Relaxed structures from a DFT study of La on Ta's site in Ta3N5 (Cmcm)

They can include metastable forms and reference structures, such as a clean host or a free molecule. Learned potentials proposed many of the starting structures, and made any amorphous part.

A periodic cell (LaN50Ta29, charge +4), relaxed in r2SCAN with forces of up to 0.56 eV/Å left:
80
Lattice="0 -10.2616 0 0 0 10.2984 -9.6807 -5.1308 0" pbc="T T T"
Ta -7.757 -11.652 0.631
Ta -3.888 -11.628 0.61
Ta -9.639 -6.521 0.62
Ta -5.761 -6.467 0.618
N -5.827 -12.24 0.744
N -7.696 -7.103 0.735
Ta -1.92 -6.573 0.688
N -1.927 -1.993 0.718
N -9.668 -12.298 0.768
N -3.86 -7.121 0.767
N -9.68 -14.967 1.169
N -7.643 -9.791 1.239
N -3.873 -9.777 1.218
N -2.07 -4.698 1.243
N -5.848 -4.642 1.21
N -9.661 -7.634 2.428
Ta -5.832 -3.12 2.547
Ta -2.056 -3.138 2.49
N -3.898 -2.42 2.523
N -7.757 -12.728 2.594
Ta -7.629 -8.288 2.553
Ta -3.844 -8.285 2.604
N -1.925 -7.617 2.578
N -5.759 -7.531 2.602
Ta -9.648 -13.491 2.734
N -3.891 -9.767 3.931
N -7.724 -9.741 3.948
N -5.6 -4.635 3.898
N -1.846 -4.589 3.895
N -9.565 -15.026 4.008
Ta -0.029 -1.517 4.115
N -0.021 -7.066 4.323
N -1.974 -1.999 4.31
N -5.796 -12.231 4.356
N -7.731 -7.023 4.358
Ta -1.872 -6.384 4.415
Ta -3.884 -11.602 4.507
N -3.803 -7.149 4.518
Ta -5.764 -6.451 4.484
Ta -7.8 -11.646 4.551
Ta -7.854 -8.82 5.734
Ta -5.694 -3.663 5.709
Ta -4.131 -8.855 5.801
Ta -1.905 -3.688 5.776
N -7.583 -13.271 5.915
N -1.512 -9.833 5.919
N -5.914 -8.304 5.909
N -3.795 -3.137 5.908
N -0.026 -2.777 5.909
N -1.641 -8.72 6.065
N -1.854 -5.649 6.292
N -6.086 -5.549 6.331
N -7.955 -10.651 6.377
N -3.975 -10.744 6.361
La -8.562 -4.864 6.503
N -3.78 -7.776 7.562
N -5.774 -12.902 7.742
Ta -7.747 -12.153 7.702
Ta -3.883 -12.247 7.74
N -7.73 -7.732 7.741
N -9.652 -12.903 7.77
Ta -5.772 -7.091 7.765
Ta -1.83 -6.979 7.807
N -1.966 -2.807 7.766
Ta -0.042 -2.254 8.009
N -9.671 -5.63 8.872
N -7.688 -10.719 9.106
N -3.8 -10.736 9.072
N -5.749 -5.591 9.056
N -1.85 -5.612 9.116
N -7.751 -13.424 9.488
N -5.736 -8.276 9.47
N -1.932 -8.272 9.542
N -9.656 -8.412 9.621
N -3.892 -3.158 9.567
Ta -7.623 -8.896 9.714
Ta -3.819 -8.896 9.702
Ta -0.005 -8.832 9.71
Ta -2.036 -3.773 9.746
Ta -5.832 -3.719 9.662

A periodic cell (LaN100Ta59, charge +4), relaxed in r2SCAN with forces of up to 0.20 eV/Å left:
160
Lattice="5.8084 -5.1308 10.2984 5.8084 -5.1308 -10.2984 13.553 5.1308 0" pbc="T T T"
Ta 15.477 -1.378 -9.699
N 13.538 -1.957 -9.562
N 5.779 -4.679 -9.078
N 15.443 -2.452 -7.774
Ta 9.679 -3.113 -7.719
Ta 13.513 -3.128 -7.74
N 11.609 -2.399 -7.745
Ta 5.833 -3.22 -7.561
N 13.561 -4.653 -6.381
N 9.84 -4.634 -6.385
N 15.451 0.487 -6.371
N 5.904 -4.77 -6.285
Ta 19.294 -1.527 -6.172
N 17.359 -1.955 -6.004
N 9.693 -1.956 -5.93
N 13.537 -1.972 -5.939
N 21.291 -1.89 -5.944
Ta 9.683 -6.476 -5.785
Ta 7.68 -1.383 -5.756
Ta 15.441 -1.361 -5.778
Ta 11.62 -1.331 -5.79
Ta 9.796 -3.655 -4.592
Ta 17.419 -3.695 -4.557
Ta 13.579 -3.765 -4.54
Ta 15.216 1.396 -4.508
N 15.503 -3.153 -4.407
N 11.678 -3.109 -4.39
N 7.887 -3.043 -4.378
N 19.331 -2.795 -4.391
N 13.442 1.93 -4.403
N 17.856 0.383 -4.314
N 4.158 -3.631 -4.19
N 13.554 -5.613 -3.928
N 9.397 -5.539 -3.949
N 11.55 -0.456 -3.942
N 15.367 -0.496 -3.933
N 7.693 -0.429 -3.93
La 6.939 -4.909 -3.808
N 15.556 2.449 -2.724
N 11.606 -7.811 -2.602
Ta 9.68 -7.136 -2.553
Ta 13.543 -7.136 -2.574
N 13.56 -2.733 -2.57
N 9.722 -2.642 -2.56
N 21.278 -2.632 -2.562
Ta 11.629 -1.979 -2.566
Ta 15.442 -2.017 -2.567
Ta 7.757 -1.916 -2.596
N 11.602 2.504 -2.595
Ta 13.537 3.171 -2.56
N 17.358 -2.759 -2.532
N 5.816 -2.611 -2.522
Ta 3.947 -1.849 -2.481
Ta 19.275 -2.246 -2.295
N 19.344 -0.483 -1.457
N 9.7 -5.605 -1.241
N 13.522 -5.626 -1.207
N 17.337 -5.603 -1.215
N 21.313 -5.577 -1.228
N 11.676 -0.456 -1.249
N 15.503 -0.483 -1.237
N 3.926 -0.443 -1.208
N 7.761 -0.442 -1.218
N 9.699 -8.277 -0.782
N 13.541 -8.286 -0.762
N 3.856 -3.153 -0.774
N 7.742 -3.193 -0.829
N 11.618 -3.132 -0.754
N 9.672 1.999 -0.796
N 13.573 1.985 -0.823
Ta 5.799 -3.722 -0.653
N 19.342 -3.256 -0.664
N 15.441 -3.146 -0.717
Ta 11.609 1.397 -0.669
Ta 15.509 1.364 -0.653
Ta 11.634 -8.866 -0.552
Ta 13.518 -3.779 -0.609
Ta 17.305 -3.799 -0.552
Ta 21.372 -3.764 -0.557
Ta 9.681 -3.737 -0.648
Ta 7.729 1.416 -0.635
Ta 9.701 -6.481 0.627
Ta 13.507 -6.498 0.648
Ta 17.408 -6.503 0.639
Ta 11.618 -1.373 0.592
Ta 15.472 -1.374 0.62
Ta 7.736 -1.34 0.595
Ta 13.55 3.762 0.551
N 5.812 -2.01 0.712
N 9.663 -1.959 0.721
N 21.307 -1.962 0.749
Ta 3.871 -1.362 0.65
Ta 19.369 -1.398 0.726
N 11.61 3.161 0.724
N 15.496 3.18 0.742
N 11.605 -7.125 0.797
N 15.462 -7.118 0.763
N 13.544 -1.951 0.772
N 17.419 -1.96 0.761
N 5.81 -4.664 1.162
N 21.338 -4.654 1.238
N 9.693 -4.627 1.209
N 13.518 -4.646 1.236
N 3.852 0.482 1.228
N 7.697 0.49 1.214
N 11.54 0.484 1.174
N 15.515 0.501 1.191
N 17.377 -4.651 1.265
Ta 9.682 -3.069 2.526
Ta 11.496 1.961 2.494
Ta 15.556 1.99 2.518
N 13.542 2.604 2.453
N 9.67 -7.607 2.568
N 13.54 -7.615 2.609
Ta 5.843 -3.115 2.561
Ta 13.525 -3.102 2.58
Ta 17.385 -3.075 2.589
Ta 21.326 -3.141 2.607
N 3.893 -2.418 2.558
N 7.736 -2.403 2.56
N 11.601 -2.393 2.56
N 15.473 -2.399 2.582
N 19.374 -2.372 2.56
N 5.853 -4.636 3.888
N 9.67 -4.598 3.875
N 13.542 -4.632 3.927
N 17.387 -4.605 3.923
N 11.578 0.506 3.917
N 15.483 0.548 3.926
N 11.573 -7.05 4.339
Ta 9.705 -6.4 4.372
N 5.802 -1.985 4.383
N 9.672 -2.006 4.407
N 13.531 -1.926 4.37
N 17.413 -1.909 4.383
N 21.336 -2.04 4.495
Ta 7.746 -1.368 4.527
Ta 11.606 -1.338 4.537
Ta 15.46 -1.308 4.534
Ta 19.352 -1.319 4.509
Ta 13.515 -3.728 5.736
Ta 17.303 -3.752 5.763
Ta 5.804 -3.724 5.78
Ta 9.671 -3.749 5.792
Ta 15.465 1.467 5.759
N 7.739 -3.17 5.908
N 3.841 -3.107 5.898
N 11.595 -3.126 5.908
N 15.436 -3.083 5.902
N 9.694 -5.702 6.268
N 19.325 -0.475 6.334
N 11.682 -0.422 6.371
N 15.387 -0.39 6.369
N 9.667 -2.717 7.714
N 13.528 -2.644 7.728
Ta 11.608 -1.974 7.715
Ta 15.457 -1.949 7.715
N 19.385 -0.453 9.039
N 11.602 -3.128 9.531
Ta 9.676 -3.688 9.717

A periodic cell (LaN50Ta29, charge +3, atomic moments summing to 0.7 μB), relaxed in r2SCAN with forces of up to 0.56 eV/Å left:
80
Lattice="0 -10.2616 0 0 0 10.2984 -9.6807 -5.1308 0" pbc="T T T"
Ta -7.74 -11.661 0.642
Ta -3.874 -11.627 0.615
Ta -9.643 -6.52 0.616
Ta -5.762 -6.476 0.621
N -7.702 -7.107 0.728
Ta -1.913 -6.577 0.675
N -1.922 -1.999 0.724
N -9.661 -12.3 0.767
N -5.813 -12.24 0.752
N -3.853 -7.125 0.762
N -9.667 -14.973 1.178
N -7.655 -9.796 1.243
N -3.871 -9.779 1.212
N -5.834 -4.651 1.218
N -2.044 -4.708 1.242
N -9.666 -7.637 2.434
Ta -2.053 -3.156 2.495
N -3.89 -2.434 2.526
N -7.748 -12.728 2.589
Ta -7.633 -8.288 2.552
Ta -3.847 -8.27 2.602
N -1.92 -7.631 2.578
N -5.771 -7.537 2.582
Ta -5.829 -3.124 2.559
Ta -9.653 -13.48 2.738
N -3.893 -9.775 3.922
N -5.633 -4.63 3.91
N -1.872 -4.621 3.905
N -9.574 -15.021 4.001
N -7.699 -9.736 3.952
Ta -0.037 -1.52 4.119
N -7.742 -7.032 4.343
N -0.01 -7.045 4.308
N -1.975 -2.014 4.312
N -5.791 -12.225 4.351
Ta -3.888 -11.611 4.516
N -3.84 -7.117 4.453
Ta -5.78 -6.456 4.501
Ta -1.887 -6.416 4.457
Ta -7.794 -11.634 4.555
Ta -7.811 -8.803 5.74
Ta -5.706 -3.681 5.728
Ta -4.065 -8.893 5.782
Ta -1.9 -3.694 5.772
N -7.574 -13.248 5.916
N -1.51 -9.693 5.915
N -5.879 -8.258 5.907
N -3.796 -3.149 5.913
N -0.013 -2.788 5.904
N -1.859 -8.56 5.965
N -1.851 -5.64 6.314
N -6.088 -5.547 6.344
N -4.038 -10.759 6.366
N -7.927 -10.64 6.383
La -8.709 -4.769 6.463
N -3.791 -7.792 7.604
Ta -3.877 -12.261 7.748
Ta -7.727 -12.147 7.71
N -9.618 -12.904 7.798
N -5.767 -12.922 7.754
N -7.723 -7.765 7.751
Ta -5.762 -7.105 7.751
Ta -1.812 -7.036 7.789
N -1.956 -2.805 7.767
Ta -0.025 -2.254 8.002
N -9.655 -5.637 8.886
N -7.67 -10.724 9.112
N -3.792 -10.743 9.069
N -5.74 -5.601 9.059
N -1.864 -5.632 9.104
N -7.728 -13.426 9.515
N -5.739 -8.283 9.48
N -1.917 -8.288 9.538
N -9.658 -8.42 9.611
N -3.88 -3.166 9.569
Ta -9.663 -13.959 9.721
Ta -7.622 -8.899 9.716
Ta -3.818 -8.895 9.686
Ta -2.026 -3.797 9.732
Ta -5.819 -3.737 9.667

A periodic cell (LaN50Ta29, charge +4), relaxed in HSE06 with forces of up to 0.28 eV/Å left:
80
Lattice="0 -10.2616 0 0 0 10.2984 -9.6807 -5.1308 0" pbc="T T T"
Ta -7.756 -11.657 0.628
Ta -3.889 -11.627 0.606
Ta -9.636 -6.516 0.619
Ta -5.76 -6.467 0.614
N -5.825 -12.246 0.748
N -7.694 -7.107 0.742
Ta -1.924 -6.574 0.69
N -1.927 -1.997 0.722
N -9.668 -12.304 0.772
N -3.861 -7.127 0.773
N -0.007 -9.832 1.143
N -7.652 -9.791 1.231
N -3.87 -9.777 1.21
N -2.066 -4.695 1.235
N -5.826 -4.643 1.2
N -9.662 -7.625 2.424
Ta -5.827 -3.123 2.544
Ta -2.059 -3.14 2.487
N -3.895 -2.421 2.52
N -7.752 -12.74 2.593
Ta -7.626 -8.292 2.55
Ta -3.841 -8.288 2.607
N -1.927 -7.615 2.576
N -5.761 -7.537 2.602
Ta -9.641 -13.487 2.728
N -3.894 -9.766 3.937
N -5.609 -4.635 3.905
N -1.853 -4.589 3.896
N -9.564 -15.043 3.987
N -7.725 -9.745 3.952
Ta -0.031 -1.519 4.105
N -5.793 -12.242 4.35
N -0.018 -7.064 4.307
N -1.975 -2.013 4.31
N -7.735 -7.037 4.354
Ta -1.87 -6.375 4.408
Ta -3.884 -11.602 4.511
N -3.807 -7.157 4.509
Ta -5.769 -6.449 4.479
Ta -7.803 -11.647 4.556
Ta -7.855 -8.826 5.728
Ta -5.687 -3.647 5.703
Ta -4.151 -8.852 5.798
Ta -1.907 -3.684 5.773
N -7.573 -13.269 5.931
N -5.921 -8.292 5.909
N -3.792 -3.122 5.912
N -0.026 -2.785 5.912
N -1.505 -9.877 5.983
N -1.629 -8.789 6.105
N -1.861 -5.655 6.279
N -6.097 -5.542 6.319
N -7.94 -10.656 6.368
N -3.973 -10.741 6.352
La -8.519 -4.895 6.49
N -3.785 -7.772 7.547
N -5.768 -12.903 7.749
Ta -7.755 -12.152 7.71
Ta -3.888 -12.24 7.741
N -7.73 -7.734 7.742
N -9.655 -12.868 7.796
Ta -5.78 -7.088 7.772
Ta -1.834 -6.959 7.823
N -1.965 -2.807 7.766
Ta -0.04 -2.247 8.002
N -9.664 -5.631 8.858
N -7.692 -10.714 9.116
N -3.812 -10.732 9.078
N -5.761 -5.589 9.058
N -1.858 -5.605 9.126
N -7.746 -13.413 9.494
N -5.738 -8.265 9.47
N -1.938 -8.261 9.537
N -9.658 -8.391 9.617
N -3.891 -3.143 9.567
Ta -7.627 -8.891 9.719
Ta -3.822 -8.895 9.71
Ta -0.001 -8.82 9.7
Ta -2.038 -3.761 9.749
Ta -5.827 -3.713 9.664

A periodic cell (LaN50Ta29, charge +4), relaxed in DD-RSH-CAM with forces of up to 0.31 eV/Å left:
80
Lattice="0 -10.2616 0 0 0 10.2984 -9.6807 -5.1308 0" pbc="T T T"
Ta -7.756 -11.658 0.63
Ta -3.889 -11.629 0.608
Ta -9.635 -6.52 0.625
Ta -5.757 -6.467 0.615
N -5.826 -12.247 0.75
N -7.693 -7.109 0.744
Ta -1.922 -6.575 0.692
N -1.926 -1.999 0.723
N -9.668 -12.304 0.773
N -3.86 -7.13 0.775
N -0.004 -9.833 1.143
N -7.651 -9.793 1.231
N -3.868 -9.779 1.21
N -2.063 -4.696 1.233
N -5.823 -4.645 1.2
N -9.662 -7.627 2.424
Ta -7.623 -8.296 2.55
Ta -5.828 -3.126 2.545
Ta -2.061 -3.144 2.487
N -3.895 -2.425 2.518
N -7.753 -12.745 2.593
Ta -3.84 -8.292 2.608
N -1.926 -7.619 2.576
N -5.76 -7.539 2.602
Ta -9.642 -13.492 2.73
N -3.899 -9.769 3.937
N -5.61 -4.636 3.905
N -1.858 -4.59 3.896
N -9.567 -15.045 3.992
N -7.722 -9.746 3.953
Ta -0.031 -1.524 4.104
N -5.792 -12.244 4.346
N -0.017 -7.063 4.305
N -1.975 -2.014 4.31
N -7.735 -7.04 4.351
Ta -1.87 -6.374 4.407
Ta -3.884 -11.603 4.512
N -3.807 -7.159 4.508
Ta -5.77 -6.45 4.48
Ta -7.802 -11.647 4.554
Ta -7.854 -8.826 5.729
Ta -5.685 -3.651 5.706
Ta -4.153 -8.853 5.8
Ta -1.908 -3.684 5.775
N -7.566 -13.263 5.933
N -5.922 -8.288 5.911
N -3.792 -3.121 5.915
N -0.025 -2.788 5.911
N -1.52 -9.857 5.972
N -1.636 -8.776 6.099
N -1.86 -5.655 6.278
N -6.099 -5.541 6.319
N -7.938 -10.656 6.368
N -3.974 -10.741 6.352
La -8.533 -4.881 6.483
N -3.785 -7.77 7.545
Ta -3.888 -12.237 7.742
Ta -7.754 -12.148 7.712
N -7.73 -7.733 7.741
N -9.654 -12.865 7.793
N -5.766 -12.901 7.752
Ta -5.782 -7.085 7.772
Ta -1.834 -6.957 7.824
N -1.963 -2.803 7.765
Ta -0.038 -2.242 8.001
N -9.664 -5.626 8.857
N -7.692 -10.713 9.118
N -3.813 -10.732 9.079
N -5.761 -5.588 9.06
N -1.859 -5.604 9.126
N -7.746 -13.413 9.492
N -5.737 -8.264 9.468
N -1.937 -8.262 9.534
N -9.657 -8.386 9.614
N -3.89 -3.144 9.567
Ta -7.625 -8.89 9.718
Ta -3.821 -8.896 9.712
Ta 0 -8.824 9.7
Ta -2.039 -3.761 9.747
Ta -5.827 -3.713 9.663
